With rVV10, we obtain for Si$_{7}$C$_{5}$Ge$_{2}$ (space group R3m, no. 160) (under 4 GPa) a density of states within about 0.4 eV of the Fermi level of 0.185 states/eV per atom.
With DFT-PBEsol, we obtain for Cs$_{3}$RbI$_{4}$ (space group Im$\bar{3}$m, no. 229) a volume of 44.9 Å³ per atom.
With MACE-MPA-0 (machine-learned potential), we obtain for V2Ni12Si7 (space group P-3) a volume of 11.8 Å³ per atom.
With rigid-ion Morse (force field), we obtain for BaSr$_{2}$O$_{3}$ (space group C2/c, no. 15) a bulk modulus of 68 GPa.
With DFT (LDA), we obtain for HfPtTe$_{4}$ (space group P2/m, no. 10) a density of states within about 0.2 eV of the Fermi level of 0.428 states/eV per atom.
With LC-ωPBE, we obtain for wolframite-type MnMoO$_{4}$ (under biaxial strain of -1.5% in the (001) plane) a largest spin moment on one atom of 4.527 μB.
Calculations on CoIn$_{2}$Si$_{2}$ (space group C2/m, no. 12) with MACE-MPA-0 (machine-learned potential) yield a volume of 17.4 Å³ per atom.
Calculations on D019 WCo3 (space group P63/mmc) (+1.2% biaxial strain in the (0001) plane) with HSEsol yield a density of states within about 0.2 eV of the Fermi level of 0.248 states/eV per atom, a spin polarisation near the Fermi level of -11.59 % and a largest spin moment on one atom of 1.129 μB.
Calculations on Ti$_{3}$Pt$_{3}$GeSi$_{2}$ (space group Imm2, no. 44) with HLE17 yield a hole mass (harmonic mean over directions) of 0.829 m_e and a median energy of the optical transitions of 2.395 eV.
As measured, C7H6Cl4N2O2 (Cc) at ambient pressure has a volume of 13.28 Å³/atom (295 K, diffraction). Calculations on C$_{7}$H$_{6}$Cl$_{4}$N$_{2}$O$_{2}$ (space group Cc, no. 9) (under 4 GPa) with HSE06+D3 yield a volume of 11.1 Å³ per atom.
Calculations on HfRhCoGa (space group F$\bar{4}$3m, no. 216) with rMS-RPBEl yield a magnetic moment of 0.25 μB per atom.
Calculations on Al5Ga3N4As4 (space group R3m) with DFT-PBEsol yield a density of states within about 0.4 eV of the Fermi level of 0.139 states/eV per atom.
When KFeSe2 (C2/c) is measured, the ordered moment is 3 μB (for Fe, moment perpendicular to chain). With TASK, we obtain for KFeSe$_{2}$ (space group C2/c, no. 15) a largest spin moment on one atom of 3.570 μB.
Calculations on CoCN$_{2}$ (space group P6$_{3}$/mmc, no. 194) with PET-MAD-S 1.6 (machine-learned potential) yield a shear modulus (Hill average) of 88.73 GPa, a Young's modulus (Hill average) of 226.6 GPa, an elastic constant C11 of 228.6 GPa, an elastic constant C12 of 79.00 GPa, an elastic constant C13 of 117.5 GPa and an elastic constant C33 of 602.5 GPa.
Calculations on Be$_{2}$Hg$_{3}$SSe$_{4}$ (space group R3m, no. 160) with MACE-MPA-0 (machine-learned potential) yield a lowest optical phonon at the zone centre (negative if imaginary) of 14.68 cm⁻¹.
With DFT (LDA), we obtain for TeSO$_{4}$ (space group C2/c, no. 15) (under 8 GPa) a calculated smallest direct gap of 2.497 eV.
With DFT-PBEsol, we obtain for CaLaPt2Ni6B2 (space group P6/mmm) (+1% biaxial strain in the (0001) plane) a reflectance at 589 nm of 57.76 %, a refractive index at 589 nm of 3.389, an extinction coefficient at 589 nm of 3.582, a refractive index at 193 nm of 1.384 and an extinction coefficient at 193 nm of 1.771.
With DFT-r2SCAN, we obtain for Ca$_{2}$PdAu$_{3}$Al$_{2}$ (space group P3m1, no. 156) an elastic constant C33 of 53.00 GPa, an elastic constant C44 of 33.17 GPa, a Poisson's ratio (Hill average) of 0.292, a longitudinal speed of sound in a polycrystal of 3.419 km/s, a transverse speed of sound in a polycrystal of 1.852 km/s and an elastic Debye temperature of 224.7 K.
Calculations on KHgF$_{3}$ (space group Pm$\bar{3}$m, no. 221) with vdW-DF3-opt2 yield a Poisson's ratio (Hill average) of 0.400, a longitudinal speed of sound in a polycrystal of 3.732 km/s, a transverse speed of sound in a polycrystal of 1.525 km/s and an elastic Debye temperature of 193.5 K.
With BEEF-vdW, we obtain for SnPb12Si (space group R3m) (remark: doubtful: it includes the strain energy of another functional's geometry) a formation energy of 0.34 eV per atom.
With Stillinger-Weber (force field), we obtain for wurtzite ZnS (space group P63mc) (-3% biaxial strain in the (11-20) plane) a lowest optical phonon at the zone centre (negative if imaginary) of 111.2 cm⁻¹.
Calculations on C$_{2}$F$_{4}$ (space group P2$_{1}$/c, no. 14) (under 4 GPa) with PET-MAD-S 1.6+D3(BJ) (machine-learned potential) yield a volume of 10.1 Å³ per atom.
With MVS, we obtain for RuPt (space group Pmma, no. 51) (keeping the FePt lattice) a calculated band gap of 0.00 eV.
Calculations on K$_{2}$SiS$_{3}$ (space group C2/m, no. 12) with DFT-HSE06 yield a calculated smallest direct gap of 3.925 eV.
Calculations on Y$_{4}$SiSe$_{3}$ (space group I4/mmm, no. 139) with DFT (LDA) yield a density of states within about 0.2 eV of the Fermi level of 0.340 states/eV per atom.
With DFT-HSE06, we obtain for PtNiAl$_{2}$ (space group Pm$\bar{3}$m, no. 221) a density of states within about 0.4 eV of the Fermi level of 0.281 states/eV per atom.
Calculations on monoclinic NbTe$_{2}$ (under biaxial strain of +1.5% in the (010) plane) with DFT-r2SCAN yield a density of states within about 0.2 eV of the Fermi level of 0.421 states/eV per atom, an energy relative to the unstrained cell of 2.386 meV/atom and a mean in-plane stress, positive in tension of 0.992 GPa.
Calculations on Fe$_{3}$In (space group Fm$\bar{3}$m, no. 225) with SevenNet-l3i5 (machine-learned potential) (remark: without LO-TO splitting) yield a highest zone-center phonon of 232 cm⁻¹.
With r²SCAN+D3(BJ), we obtain for InSeBr (space group P3m1) an energy relative to the P63mc structure of -0.48 meV/atom.
With HSE06+D3(BJ), we obtain for LuSe$_{5}$ (space group Cmcm, no. 63) (under 3 GPa) a density of states within about 0.4 eV of the Fermi level of 0.319 states/eV per atom.
Calculations on Ca6Cd2N (space group Fm-3m) (+0.5% biaxial strain in the (111) plane) with BEEF-vdW yield a density of states within about 0.2 eV of the Fermi level of 0.810 states/eV per atom, an energy relative to the unstrained cell of 0.249 meV/atom and a mean in-plane stress, positive in tension of 0.323 GPa.
Calculations on Ca2ZrPbO6 (space group P21/c) with DFT-r2SCAN yield an electron effective mass of 0.54 electron masses.